First-principles data

Crystal  Space group  System  Functional  Remark  Result  measured
MgO  Fm-3m  +2% biaxial strain in the (001) plane  DFT (PBE)  -  volume 9.9 Å³ per atom  unstrained MgO (Fm-3m): volume = 9.34 Å³/atom (diffraction)
NiFe  I41/amd, no. 141  -  DFT (PBEsol)  -  lattice constant a 3.502 Å; lattice constant c 7.059 Å; density 8.787 g/cm³; mean distance to the nearest neighbour 2.476 Å  NiFe (tetrataenite, P4/mmm): density = 8.275 g/cm³ (calculated from cell)
ordered Ge0.75Sn0.25  P-3m1, no. 164  +0.8% biaxial strain in the (0001) plane  GFN1-xTB (tight binding)  without LO-TO splitting  top optical phonon 236 cm⁻¹  -
ThTe2I2  -  2D sheet  PET-OMat-S (machine-learned potential)  without LO-TO splitting  top optical phonon 208 cm⁻¹  -
Pb2ZrTiO6  Pmm2, no. 25  -  DFT (PBE)  -  volume 14.5 Å³ per atom  -
VSe  Fm-3m, no. 225  started as rocksalt  PET-OMat-S (machine-learned potential)  not the ground state  volume 19.1 Å³ per atom  VSe (P63/mmc): volume = 16.59 Å³/atom (diffraction)
Hf3ZrS3Se5  P3m1  -  LAK  -  computed band gap 0.60 eV  -
HfZr2S6  P-3m1, no. 164  +0.75% shear strain between [1-100] and [11-20]  PET-MAD-S 1.6+D3(BJ) (machine-learned potential)  -  energy relative to the unstrained cell 0.210 meV/atom; shear stress 0.414 GPa  -
ZrTiV4Si12  P2, no. 3  +2.25% shear strain between [100] and [010]  vdW-DF-cx  -  density of states within about 0.4 eV of the Fermi level 0.369 states/eV per atom; energy relative to the unstrained cell 2.462 meV/atom; shear stress 2.615 GPa  -
MnFeAs  P4/nmm  +3% uniaxial strain along [110]  DFT (PBEsol)  -  computed band gap 0.00 eV  -
NbWO4  Cmmm  +2.25% shear strain between [001] and [100]  DFT (PBE)  doubtful: the average over energy may be far from the value at the Fermi level itself, and can even change the other way  density of states within about 0.2 eV of the Fermi level 0.475 states/eV per atom  -
TaPF  Cmmm, no. 65  -  DFT (PBE)  -  density of states within about 0.2 eV of the Fermi level 0.412 states/eV per atom  -
Y2GeSiO7  Cm, no. 8  -  DFT (PBEsol)  -  volume 13.5 Å³ per atom  -
SnHfO3  Pm-3m, no. 221  -  MACE-MPA-0 (machine-learned potential)  -  volume 14.2 Å³ per atom  -
ordered In0.25Al0.75P  R3m, no. 160  -  DFT (PBE)  -  volume 22.1 Å³ per atom  -
Ga4Te2SeS  P3m1, no. 156  -1.6% uniaxial strain along [11-20]  MACE-MPA-0+D3(BJ) (machine-learned potential)  -  volume 26.2 Å³ per atom  -
ZrMoCN  P3m1, no. 156  -  vdW-DF-cx  -  volume 11.4 Å³ per atom  -
BaSrAsCl  P4/mmm, no. 123  -  PET-OMat-S (machine-learned potential)  -  shear modulus (Hill average) 18.82 GPa; Young's modulus (Hill average) 47.13 GPa; elastic constant C11 54.94 GPa; elastic constant C12 27.07 GPa; elastic constant C13 9.92 GPa; elastic constant C33 81.55 GPa  -
HfCd2  Fd-3m  -  vdW-DF-cx  -  density of states within about 0.2 eV of the Fermi level 1.249 states/eV per atom  -
ordered Ta0.25Nb0.75N  R-3m, no. 166  -  DFT (PBEsol)  -  density of states within about 0.2 eV of the Fermi level 0.442 states/eV per atom  -
TaRu2Ag  Fm-3m, no. 225  -  DFT (PBE)  -  density of states within about 0.2 eV of the Fermi level 1.379 states/eV per atom; mean Fermi velocity 2.847 10⁵ m/s; shear modulus (Hill average) 63.92 GPa; Young's modulus (Hill average) 175.6 GPa; elastic constant C11 261.0 GPa; elastic constant C12 217.7 GPa  -
ordered Mg0.5Zn0.5O  P3m1, no. 156  +1.5% shear strain between [1-100] and [11-20]  DFT (PBE)  -  lowest optical phonon at the zone centre (negative if imaginary) 128.0 cm⁻¹  -
half-Heusler ZrCoAs  -  -  PET-OMat-S (machine-learned potential)  -  volume 16.6 Å³ per atom  -
Ti2Pt2GeSi  P-4m2, no. 115  -0.75% biaxial strain in the (001) plane  DFT (PBEsol)  -  lowest optical phonon at the zone centre (negative if imaginary) 113.6 cm⁻¹  -
anatase-type ZrO2  I41/amd  on the lattice of SnO2  rigid-ion Morse (force field)  without LO-TO splitting  top optical phonon 1056 cm⁻¹  unstrained ZrO2 (monoclinic, P21/c): highest zone-centre phonon = 753 cm⁻¹ (powder, Raman spectroscopy)
4H-SiC  -  started as P63mc (form 1)  PBE+D3(BJ)  doubtful: it includes the strain energy of another functional's geometry  energy relative to the P3m1 structure -0.11 meV/atom  -
Pb3Si3N8  R3, no. 146  -  PET-MAD-S 1.6 (machine-learned potential)  -  energy of formation 0.14 eV per atom  -
BaRhAgAs2  I-4m2, no. 119  -1.5% biaxial strain in the (001) plane  SCAN  -  density of states within about 0.2 eV of the Fermi level 0.731 states/eV per atom  -
MgCdIn4Se8  F-43m, no. 216  -  r2SCAN meta-GGA  -  computed band gap 1.06 eV  -
CuCo2O4  Imma  -  r2SCAN meta-GGA  -  net moment 0.71 μB per atom  -
KH3F4  R-3c, no. 167  +1.5% uniaxial strain along [1-100]  DFT (PBE)  -  mean electron mass 0.61 electron masses  -
Si3CGe2  Imm2, no. 44  +2% uniaxial strain along [010]  DFT (PBE)  -  longest distance from Ge to its first shell of neighbours 2.437 Å; mean transverse strain -0.429 %  -